We ran PBEsol on hexagonal titanium iridium nickel silicide (Ti3Ir2NiSi3) (space group P-62m) (remark: without LO-TO splitting) and found that its highest optical phonon frequency at Γ is 387 cm^-1.
We ran r²SCAN on monoclinic ordered Al0.5Sc0.5N (space group C2/m) (+3% biaxial strain in the (100) plane, other dimensions held) (remark: without LO-TO splitting) and found that its highest optical phonon frequency at Γ is 732 cm^-1.
We ran MACE-MPA-0+D3(BJ) (machine-learned potential) on hexagonal cesium scandium sulfide (CsScS2) (space group P6_3/mmc) (-4.5% uniaxial strain along [1-100], other dimensions held) (remark: without LO-TO splitting) and found that its highest optical phonon frequency at Γ is 399 cm^-1.
We ran PET-OMat-S (machine-learned potential) on rhombohedral Cd6S3Se2Te (space group R3m) (remark: without LO-TO splitting) and found that its highest optical phonon frequency at Γ is 274 cm^-1.
We ran LDA on cubic calcium magnesium oxide (Ca3MgO) (space group Pm-3m) (remark: without LO-TO splitting) and found that its highest optical phonon frequency at Γ is 261 cm^-1.
We ran r²SCAN on orthorhombic Fr3CsBr4Cl4 (space group Amm2) (remark: without LO-TO splitting) and found that its highest optical phonon frequency at Γ is 236 cm^-1.
When AuGeBi (space group P3m1) is calculated with HSE06 (remark: without LO-TO splitting), the highest optical phonon frequency at Γ is 167 cm^-1.
When rhombohedral lead tin selenide (Pb3SnSe4) (space group R-3m) (-2% biaxial strain in the (0001) plane) is calculated with PBEsol (remark: without LO-TO splitting), the highest optical phonon frequency at Γ is 161 cm^-1.
We ran MACE-MPA-0 (machine-learned potential) on trigonal ordered PbZnS1.5Te0.5 (space group P3m1) (remark: without LO-TO splitting) and found that its highest optical phonon frequency at Γ is 275 cm^-1.
When BaAg4Sb2 (space group R-3m) (on the lattice of SrAg4Sb2) is calculated with MACE-MPA-0 (machine-learned potential) (remark: without LO-TO splitting), the highest optical phonon frequency at Γ is 132 cm^-1.
When rhombohedral intermetallic Nb2WMo4 (space group R3m) is calculated with SevenNet-l3i5 (machine-learned potential) (remark: without LO-TO splitting), the highest optical phonon frequency at Γ is 225 cm^-1.
We ran r²SCAN on tetragonal intermetallic TaRhNiLi (space group I-4m2) (remark: without LO-TO splitting) and found that its highest optical phonon frequency at Γ is 487 cm^-1.
When Cd2HgS2Te (space group I-4m2) is calculated with SevenNet-l3i5 (machine-learned potential) (remark: without LO-TO splitting), the highest optical phonon frequency at Γ is 244 cm^-1.
When monoclinic Pb2Sb2O7 (space group C2/m) (on the lattice of Ca2Sb2O7) is calculated with r²SCAN (remark: without LO-TO splitting), the highest optical phonon frequency at Γ is 892 cm^-1.
We ran r²SCAN on orthorhombic GeO2 (space group Ima2) (+2% uniaxial strain along [100]) (remark: without LO-TO splitting) and found that its highest optical phonon frequency at Γ is 991 cm^-1. As measured, unstrained GeO2 (rutile, P42/mnm) has a highest zone-centre phonon of 870 cm⁻¹ (B2g Raman).
We ran PBEsol on orthorhombic lithium oxide (Li2O) (space group Pnma) (remark: without LO-TO splitting) and found that its highest optical phonon frequency at Γ is 668 cm^-1. Experiment gives Li2O (antifluorite, Fm-3m) a highest zone-centre phonon of 520 cm⁻¹ (powder, Raman spectroscopy).
When tetragonal magnesium lanthanum yttrium nitride (MgLa2YN) (space group P4/mmm) is calculated with PBEsol (remark: without LO-TO splitting), the highest optical phonon frequency at Γ is 338 cm^-1.
When tetragonal intermetallic Ta2NbIn (space group P4/mmm) is calculated with MACE-MPA-0 (machine-learned potential) (remark: without LO-TO splitting), the highest optical phonon frequency at Γ is 198 cm^-1.
We ran PBEsol on rhombohedral Ga2AlBP4 (space group R3m) (on the lattice of Ga2AlBAs4) (remark: without LO-TO splitting) and found that its highest optical phonon frequency at Γ is 654 cm^-1.
We ran PET-OMat-S+D3(BJ) (machine-learned potential) on tetragonal Al2CS (space group I-42d) (remark: without LO-TO splitting) and found that its highest optical phonon frequency at Γ is 768 cm^-1.
When hexagonal Ti4C2GeAl (space group P-6m2) is calculated with SevenNet-l3i5 (machine-learned potential) (remark: without LO-TO splitting), the highest optical phonon frequency at Γ is 564 cm^-1.
We ran PBEsol on MgLa2GeO6 (space group R-3) (at 20 GPa) (remark: without LO-TO splitting) and found that its highest optical phonon frequency at Γ is 822 cm^-1.
When trigonal intermetallic Sc3Zn2Ga (space group P-3m1) is calculated with HSEsol+SOC (remark: without LO-TO splitting), the highest optical phonon frequency at Γ is 243 cm^-1.
When hexagonal intermetallic YZnGa (space group P6_3mc) (at 4 GPa) is calculated with r²SCAN (remark: without LO-TO splitting), the highest optical phonon frequency at Γ is 231 cm^-1.